DFT results

We ran GGA-PBEsol on Hf5Ge2B8 in P-6m2 and found that its rigidity modulus is 163 GPa and its E-modulus is 387 GPa.
We ran r2SCAN+U on Ac$_2$Ti$_2$O$_7$ in Fd-3m and found that its rigidity modulus is 85 GPa and its E-modulus is 219 GPa.
We ran r²SCAN on Sr$_4$TiO$_6$ in R-3c and found that its rigidity modulus is 59 GPa and its E-modulus is 150 GPa.
When Ni$_4$Ta$_7$VO$_{24}$ in P1 is calculated with r2SCAN+U, the rigidity modulus is 85 GPa and the E-modulus is 221 GPa.
We ran r²SCAN on Ti$_7$Nb$_2$C$_6$Sb$_2$ in C2/m and found that its rigidity modulus is 107 GPa and its E-modulus is 262 GPa.
We ran r²SCAN on Li$_2$Ni$_2$B in Immm and found that its rigidity modulus is 22 GPa and its E-modulus is 61 GPa.
When Ti2TaW2C5 in P63/mmc is calculated with r²SCAN, the rigidity modulus is 225 GPa and the E-modulus is 551 GPa.
When Sc$_8$In$_{23}$MoS$_{48}$ in R3 is calculated with r²SCAN, the rigidity modulus is 31 GPa and the E-modulus is 82 GPa.
Measurements on Lu2Si2O7 (C2/m) find a Young's modulus of 178 GPa. When lutetium disilicate in P2$_1$/c is calculated with r²SCAN, the rigidity modulus is 74 GPa and the E-modulus is 191 GPa.
When RhBO3 in R-3c is calculated with r²SCAN, the rigidity modulus is 118 GPa and the E-modulus is 303 GPa.
When Lu2CuAl in P4/mmm is calculated with r²SCAN, the rigidity modulus is 47 GPa and the E-modulus is 117 GPa.
When Ni$_{11}$Ir$_{24}$In in Pmmm is calculated with r²SCAN, the rigidity modulus is 155 GPa and the E-modulus is 399 GPa.